Task: estimate the r2SCAN meta-GGA result for cubic Li1 Mg2 Tl1 in Fm-3m.
Answer: enthalpy of formation -0.15 eV per atom

Q: What does r2SCAN meta-GGA give for cubic Al1 Au2 La1 in Fm-3m?
A: The enthalpy of formation is -0.64 eV per atom.

Task: estimate the r2SCAN+rVV10 result for orthorhombic Ca2 Mg1 P2 in Pnma.
Answer: enthalpy of formation -1.24 eV per atom

Task: estimate the r2SCAN meta-GGA result for BeTe in P63mc.
Answer: enthalpy of formation -0.46 eV per atom

Task: estimate the r2SCAN meta-GGA result for cubic B1 N3 Zr4 in Pm-3m.
Answer: enthalpy of formation -1.67 eV per atom

Q: What does r2SCAN+rVV10 give for triclinic Ga2 In1 Se3 in P1?
A: The enthalpy of formation is -0.66 eV per atom.

Q: What does r2SCAN meta-GGA give for rhombohedral B2 S1 Se1 in R3m?
A: The enthalpy of formation is -0.32 eV per atom.

Task: estimate the r2SCAN+rVV10 result for orthorhombic Al1 In1 O4 Si1 in Pnma.
Answer: enthalpy of formation -2.68 eV per atom

Experimentally, NaZnF3 (Pnma) has a formation enthalpy of -1344 kJ/mol, or -2.785 eV/atom (powder, 298 K, solution calorimetry in nitric acid).
Q: What does r2SCAN meta-GGA give for rhombohedral sodium zinc fluoride (NaZnF3) in R3c?
A: The enthalpy of formation is -2.76 eV per atom.

Task: estimate the r2SCAN+rVV10 result for KSnBiAs2 in P3m1.
Answer: enthalpy of formation -0.32 eV per atom

Task: estimate the r2SCAN+rVV10 result for tetragonal Ge1 Hg1 Li2 Te4 in I-4.
Answer: enthalpy of formation -0.49 eV per atom

Q: What does r2SCAN meta-GGA give for Ti2NbN3 in Immm?
A: The enthalpy of formation is -1.67 eV per atom.

Q: What does r2SCAN+rVV10 give for triclinic Ba2 N3 in P-1?
A: The enthalpy of formation is -0.70 eV per atom.

Q: What does r2SCAN+rVV10 give for orthorhombic potassium germanium iodide (KGeI3) in Pna21?
A: The enthalpy of formation is -0.86 eV per atom.

As measured, CuI (F-43m) has a formation enthalpy of -16.4 kcal/mol (298 K).
Task: estimate the vdW-DF3-opt2 result for CuI in P63/mmc.
Answer: enthalpy of formation -0.11 eV per atom

Task: estimate the r2SCAN meta-GGA result for hexagonal C3 Co1 N3 Sr3 in P63/m.
Answer: enthalpy of formation -0.73 eV per atom

When Tl2O (R-3m) is measured, the formation enthalpy is -167 kJ/mol (298 K, Kubaschewski thermochemical tables).
Q: What does r2SCAN meta-GGA give for Tl2O in R-3m?
A: The enthalpy of formation is -0.66 eV per atom.

Task: estimate the r2SCAN meta-GGA result for tetragonal Ag2 O8 Sr5 in I4/mmm.
Answer: enthalpy of formation -2.12 eV per atom

Q: What does r2SCAN+rVV10 give for ZnP2S3 in P-1?
A: The enthalpy of formation is -0.42 eV per atom.

Task: estimate the r2SCAN meta-GGA result for orthorhombic Sb1 Ta1 in Pnma.
Answer: enthalpy of formation -0.11 eV per atom

Q: What does vdW-DF-cx give for AgNbO3 in P4mm?
A: The enthalpy of formation is -1.90 eV per atom.

Task: estimate the r2SCAN meta-GGA result for monoclinic Mg1 O4 Zn1 in P2/m.
Answer: enthalpy of formation -1.36 eV per atom

Q: What does r2SCAN meta-GGA give for Hg3Se2F2 in I213?
A: The enthalpy of formation is -0.90 eV per atom.

Task: estimate the r2SCAN meta-GGA result for tetragonal H4 Sc1 Ti1 in P4/mmm.
Answer: enthalpy of formation -0.65 eV per atom

When RbCl (Fm-3m) is measured, the formation enthalpy is -435.4 kJ/mol, or -2.256 eV/atom (298 K).
Task: estimate the r2SCAN meta-GGA result for RbCl in Pm-3m.
Answer: enthalpy of formation -2.20 eV per atom

Q: What does r2SCAN meta-GGA give for tetragonal Cu2 Se1 Te1 in P4mm?
A: The enthalpy of formation is -0.12 eV per atom.

Q: What does optB86b-vdW give for monoclinic F3 Hg1 Tl3 in Cm?
A: The enthalpy of formation is -1.48 eV per atom.

Task: estimate the rev-vdW-DF2 result for tetragonal Bi4 I2 Na1 Sr3 in I4/mmm.
Answer: enthalpy of formation -0.95 eV per atom

Task: estimate the DFT (PBEsol) result for Sr2As in I4/mmm.
Answer: enthalpy of formation -0.89 eV per atom

When NbO2 (I41/a) is measured, the formation enthalpy is -799.3 kJ/mol (298 K).
Task: estimate the r2SCAN meta-GGA result for NbO2 in P63/mmc.
Answer: enthalpy of formation -2.43 eV per atom

Task: estimate the r2SCAN meta-GGA result for orthorhombic Al9 Os3 Pa2 in Cmcm.
Answer: enthalpy of formation -0.58 eV per atom

Task: estimate the r2SCAN meta-GGA result for cubic Mg2 Sc1 in Fd-3m.
Answer: enthalpy of formation 0.01 eV per atom